{"formula": "silver sodium tin fluoride (AgNaSn2F6)", "sg": "R3, #146", "xc": "SevenNet-0 (machine-learned potential)", "remark": "without LO-TO splitting", "highest Γ-point phonon frequency [1/cm]": 380}
{"formula": "magnesium selenide (MgSe)", "sg": "P42/mnm, #136", "case": "+3.38% shear strain between [001] and [110]", "xc": "PBEsol", "calculated minimum direct band gap [eV]": 2.492, "experiment": "unstrained MgSe (zinc blende, F-43m): band gap = 4.05 eV (300 K)"}
{"formula": "lanthanum rhodium arsenide (LaRhAs)", "sg": "I41md, #109", "case": "-2.25% biaxial strain in the (001) plane", "xc": "r²SCAN", "cell volume per atom [Å^3/atom]": 21.6, "experiment": "unstrained LaRhAs (I41md): volume = 21.84 Å³/atom (diffraction)"}
{"formula": "ordered Ga0.25Al0.75P0.25As0.75", "sg": "Cm, #8", "case": "-0.5% biaxial strain in the (010) plane", "xc": "PBEsol", "lowest optical-branch frequency at the BZ center (negative for an imaginary mode) [1/cm]": 66.07, "⟨ε_∞⟩": 9.951, "long-wavelength refractive index n_∞ averaged over polarisation directions": 3.155}
{"formula": "Hg2MgSSe2", "sg": "P3m1, #156", "xc": "r²SCAN", "formation energy per atom [eV per atom]": -0.67}
{"formula": "ZrNi6Al intermetallic", "sg": "P4/mmm, #123", "xc": "HISS", "lowest optical-branch frequency at the BZ center (negative for an imaginary mode) [1/cm]": 142.7}
{"formula": "molybdenum phosphide (Mo2P3)", "sg": "P-6m2, #187", "case": "+2.25% biaxial strain in the (0001) plane, other dimensions held", "xc": "PBEsol", "N(E) within ~0.2 eV of E_F [states/eV per atom]": 0.227, "energy relative to the unstrained structure [meV atom⁻¹]": 16.30, "direction-averaged in-plane stress σ_ip (positive for tension) [GPa]": 7.240}
{"formula": "ordered RuGe0.2Si0.8", "sg": "P4/mmm, #123", "xc": "r²SCAN", "cell volume per atom [Å^3/atom]": 12.6}
{"formula": "PdAuCuIn intermetallic", "sg": "Pmmm, #47", "xc": "r²SCAN", "cell volume per atom [Å^3/atom]": 16.0}
{"formula": "La4SnGe3", "sg": "Cm", "case": "-2% biaxial strain in the (010) plane", "xc": "PBEsol", "remark": "without LO-TO splitting", "highest Γ-point phonon frequency [1/cm]": 178}
{"formula": "Pb2TiSiO6", "sg": "P4/mmm", "xc": "SCAN", "remark": "doubtful: it includes the strain energy of another functional's geometry", "formation energy per atom [eV per atom]": -2.29}
{"formula": "ordered V5In0.5Ga0.5", "sg": "C2/m, #12", "case": "+2% biaxial strain in the (100) plane", "xc": "HSE06", "cell volume per atom [Å^3/atom]": 14.1}
{"formula": "VRu2Si", "sg": "Fm-3m", "case": "at 7.5 GPa", "xc": "HSE06", "remark": "not the ground state", "magnetic moment [μ_B/atom]": 0.25}
{"formula": "Sc2SnTe4", "sg": "Cmmm", "xc": "PET-OMat-S (machine-learned potential)", "G_Hill [GPa]": 24.95, "Young's modulus E in the Hill approximation [GPa]": 62.70, "VRH Poisson's ratio": 0.257, "v_L (polycrystal) [km s⁻¹]": 3.662, "transverse elastic wave velocity in the polycrystal [km s⁻¹]": 2.095, "Debye characteristic temperature from elastic data [K]": 223.0}
{"formula": "lead germanide (PbGe2)", "sg": "P-3m1, #164", "xc": "PBEsol", "C33 [GPa]": 83.45, "C44 [GPa]": 20.59, "VRH Poisson's ratio": 0.291, "v_L (polycrystal) [km s⁻¹]": 3.369, "transverse elastic wave velocity in the polycrystal [km s⁻¹]": 1.830, "Debye characteristic temperature from elastic data [K]": 198.8}
{"formula": "Ni3PtAl4 intermetallic", "sg": "Pmmm, #47", "xc": "N12", "formation energy per atom [eV per atom]": -0.76}